Calculated properties

Compound  Symmetry  measured  Functional  Volume per atom [Å³/atom]
GaMg2P4V  I-4  -  DFT (PBEsol)  21.8
tin dioxide (SnO2)  C2221  SnO2 (P42/mnm): volume 11.92 Å³/atom (diffraction)  SevenNet-0 (machine-learned potential)  23.7